r²SCAN+rVV10 run on Cr5Ga intermetallic (C2/m, monoclinic) finished: formation energy = -0.06 eV per atom
r²SCAN run on RbPb2Lu4Te3 (rubidium lead lutetium telluride) (R-3m, rhombohedral) finished: ρ_calc = 8.29 g/cm3, energy relative to competing phases = 48 meV/atom, E_coh = 4.13 eV per atom, electronic density of states at the Fermi level N(EF) = 0.29 per eV per atom
r²SCAN run on LaRuIn5 intermetallic (P4/mmm, tetragonal) finished: formation energy = -0.43 eV per atom
r²SCAN+rVV10 run on Ba3 Bi4 F6 Te6 (R-3m, rhombohedral) finished: volume = 28.3 A^3/atom
PET-MAD, by heating in classical dynamics run on NaWMoO6 (sodium tungsten molybdenum oxide) (P4mm, tetragonal), temperature: 1200 finished: first structural phase transition temperature (change in average-structure symmetry, MD with a universal MLIP) = 112 K
r²SCAN+U (U by linear response) run on Mn(IO3)2 (P21) finished: r²SCAN+U bandgap Eg (U from r²SCAN linear response, no V) = 3.46 eV
r²SCAN+D4 run on CHN2Cl2 (P-1, triclinic) finished: formation energy = 0.19 eV per atom
r²SCAN run on Ba4Co2Fe2O11 (R-3m) finished: calculated smallest direct gap = 1.23 eV
r²SCAN run on Mn3InCr2O9 (manganese indium chromium oxide) (P63cm, hexagonal) finished: ρ_calc = 5.54 g/cm3, E_coh = 5.07 eV per atom
r²SCAN run on B1 Fe1 N1 Ti1 (Cmcm, orthorhombic) finished: net spin moment = 0.42 μB per atom
PBE run on quadruple perovskite CaCu3V4O12 finished: formation energy = -1.94 eV per atom
r²SCAN+rVV10 run on Ge7 Pb1 Te8 (R3m, rhombohedral) finished: net spin moment = 0.00 μB per atom
r²SCAN+rVV10 run on magnesite (magnesium carbonate) (R-3c, rhombohedral) finished: ρ_calc = 3.05 g/cm3, energy relative to competing phases = -178 meV/atom, E_coh = 5.87 eV per atom; vs expt.: density = 3 g/cm³ (magnesite, 288 to 293 K), cohesive energy = 2707.7 kJ/mol, or 5.6127 eV per atom (enthalpy of atomisation at 298 K)
r²SCAN run on Be2 C3 N3 O3 Re1 (R3, rhombohedral) finished: ρ_calc = 4.12 g/cm3, energy relative to competing phases = 639 meV/atom, E_coh = 5.64 eV per atom
G0W0 from r²SCAN run on O9 S3 Sc2 (P63/m, hexagonal) finished: offset of the lowest direct bandgap above the fundamental bandgap in one-shot GW before excitonic corrections = 0.11 eV
r²SCAN run on Pa2Mo2O11 (protactinium molybdenum oxide) (C2/m, monoclinic) finished: calculated bandgap = 3.27 eV
HSE06 run on N2 O1 Zr2 (Fddd, orthorhombic) finished: calculated bandgap = 2.34 eV
r²SCAN+U+rVV10 run on MnBr2 (manganese(II) bromide) (Pnnm, orthorhombic) finished: volume = 26.4 A^3/atom
r²SCAN run on KTi2F9 (potassium titanium fluoride) (P4/mmm, tetragonal) finished: calculated smallest direct gap = 2.96 eV
r²SCAN+rVV10 run on AgRuO3 (silver ruthenium oxide) (R-3c, rhombohedral) finished: formation energy = -0.82 eV per atom
r²SCAN+rVV10 run on AuOCl (gold oxychloride) (R-3, rhombohedral) finished: ρ_calc = 7.24 g/cm3, energy relative to competing phases = -23 meV/atom, E_coh = 2.98 eV per atom
HSE06 run on Rb2ScGaCl6 (rubidium scandium gallium chloride) (Fm-3m, cubic) finished: calculated smallest direct gap = 3.60 eV
r²SCAN run on Fe4Co5Ge3 (Imm2) finished: volume = 11.5 A^3/atom
r²SCAN run on CrVO4 (chromium vanadate) (C2, monoclinic) finished: maximum atomic magnetic moment μ_max = 2.31 Bohr magnetons, magnetic polarization J = 0.54 T, min(E_non-FM) − EFM = 13 meV per magnetic atom; vs expt.: CrVO4 (Cmcm): ordered moment = 2.1 μB (powder, for Cr, 4.2 K, low-resolution neutron diffraction)